PBE+D3(BJ) run on PTaC2 in P3m1 finished: lattice parameter a = 3.133 Å, c lattice constant = 12.51 Å, mass per unit volume = 7.373 g cm⁻³, average nearest-neighbor distance ⟨dNN⟩ = 1.950 Å, mean spacing of neighbouring layers = 12.51 Å
GGA-PBEsol run on TiTaGe2Si2 in C2, #5 finished: lattice parameter a = 4.877 Å, cell length b = 8.422 Å, c lattice constant = 4.984 Å, mass per unit volume = 7.997 g cm⁻³, average nearest-neighbor distance ⟨dNN⟩ = 2.577 Å, angle β between the conventional lattice vectors a and c = 119.2 °
LDA run on AlGaAsSb in Pm, #6 finished: lattice parameter a = 7.177 Å, cell length b = 4.151 Å, c lattice constant = 7.191 Å
LDA run on Heusler MnCo2Si in Fm-3m finished: lattice parameter a = 5.513 Å; vs lab value: a = 5.654 Å (L21, 298 K)
GGA-PBE run on ThCr2Si2-type KNi2Se2 in I4/mmm, #139 finished: lattice parameter a = 3.962 Å, c lattice constant = 13.11 Å; vs lab value: a = 3.91, c = 13.414 Å (tetragonal ThCr2Si2-type, powder, diffraction)
r²SCAN run on ZrTi3Nb2N6 (zirconium titanium niobium nitride) in P4/mmm, #123, C dopant on a N site (C_N) (next to 6 Ti), 16.7% C substitution finished: lattice parameter a = 3.102 Å, c lattice constant = 13.10 Å, ⟨dNN⟩ (dopant site, 6-fold coordination) = 2.161 Å, change in average atomic volume = 0.822 %
GGA-PBEsol run on In4NSbAs2 in P1, #1 finished: lattice parameter a = 4.130 Å, cell length b = 7.192 Å, c lattice constant = 8.114 Å, mass per unit volume = 5.986 g cm⁻³, average nearest-neighbor distance ⟨dNN⟩ = 2.425 Å, Sb–neighbour distance averaged over the 4 closest atoms = 2.762 Å
GGA-PBEsol run on BaSrTi2O6 in I4mm finished: lattice parameter a = 5.557 Å, c lattice constant = 7.955 Å
GGA-PBE run on Cd2SeTe in R3m, Sb substituting for Se, 1 in 7 finished: lattice parameter a = 4.551 Å, c lattice constant = 22.29 Å, ⟨dNN⟩ (dopant site, 4-fold coordination) = 2.791 Å, change in average atomic volume = 1.118 %
r²SCAN run on HfSiC2 in P3m1, #156, P dopant on a C site (P_C) (next to 1 Hf and 3 Si), 8.33% P substitution finished: lattice parameter a = 3.385 Å, c lattice constant = 5.488 Å, ⟨dNN⟩ (dopant site, 4-fold coordination) = 2.428 Å, change in average atomic volume = 3.996 %
GGA-PBE run on TiMoSe4 (titanium molybdenum selenide), two-dimensional (2D) nanosheet finished: lattice parameter a = 3.374 Å, cell length b = 5.936 Å, average nearest-neighbor distance ⟨dNN⟩ = 2.549 Å, out-of-plane distance between the outermost atoms = 3.311 Å, Se–neighbour distance averaged over the 3 closest atoms = 2.565 Å
GGA-PBE run on HgTe (mercury telluride) in F-43m, #216, Sb dopant on a Te site (Sb_Te), 6.25% Sb substitution finished: lattice parameter a = 6.646 Å, ⟨dNN⟩ (dopant site, 4-fold coordination) = 2.767 Å, change in average atomic volume = -0.455 %
GGA-PBEsol run on δ-WN, O dopant on a N site (O_N), 5.56% O-doped, under +0.8% (0001) epitaxial strain finished: lattice parameter a = 2.866 Å, c lattice constant = 2.897 Å, ⟨dNN⟩ (dopant site, 6-fold coordination) = 2.313 Å, change in average atomic volume = 1.025 %
GGA-PBE run on BaSrO2 in R-3m finished: lattice parameter a = 3.802 Å, c lattice constant = 18.71 Å, mass per unit volume = 5.464 g cm⁻³, average nearest-neighbor distance ⟨dNN⟩ = 2.667 Å, minimum atomic pair distance r_min = 2.641 Å
r²SCAN run on Zr2NbCN2 in Imm2, #44 finished: lattice parameter a = 3.229 Å, cell length b = 4.561 Å, c lattice constant = 9.699 Å
r²SCAN run on Ga4Al2N5P in P3m1, #156, Zn dopant on an Al site (Zn_Al) (next to 4 N), 1 of 8 replaced finished: lattice parameter a = 3.251 Å, c lattice constant = 16.28 Å, ⟨dNN⟩ (dopant site, 4-fold coordination) = 2.049 Å, change in average atomic volume = 0.139 %